DFT results

Q: What does DD-RSH-CAM give for ordered AlP0.5As0.5 (space group Pmc2_1, No. 26) (at 2 GPa)?
A: The theoretical smallest direct gap is 2.537 eV.

Q: What does DFT-HSE06 give for NaIF6 (space group R-3, No. 148)?
A: The theoretical smallest direct gap is 4.837 eV.

Task: estimate the DFT-HSE06 result for ordered Ba2Si0.5Ge0.5 (space group R-3m, No. 166).
Answer: theoretical smallest direct gap 0.386 eV

Q: What does DFT-HSE06 give for magnesium monosulfide (MgS) (space group P4_2/mnm, No. 136) (+2% biaxial strain in the (110) plane, other dimensions held)?
A: The theoretical smallest direct gap is 4.243 eV.

Task: estimate the DFT-PBEsol result for magnesium telluride (MgTe) (space group Fm-3m, No. 225) (+1.5% biaxial strain in the (001) plane, other dimensions held).
Answer: theoretical smallest direct gap 2.024 eV
In experiments on unstrained MgTe (F-43m), the band gap is 3.5 eV (quoted in the Experimental column of Table 1).

Task: estimate the r2SCANh result for InAl2P2Sb (space group I-4m2) (at 8 GPa).
Answer: theoretical smallest direct gap 1.863 eV

Q: What does evGW0@PBEsol give for RbNaZn2As2 (space group P-3m1, No. 164) (on the lattice of RbNaZn2P2)?
A: The theoretical smallest direct gap is 1.248 eV.

Task: estimate the HSE06+D3(BJ) result for GaI (space group C2/m).
Answer: theoretical smallest direct gap 1.207 eV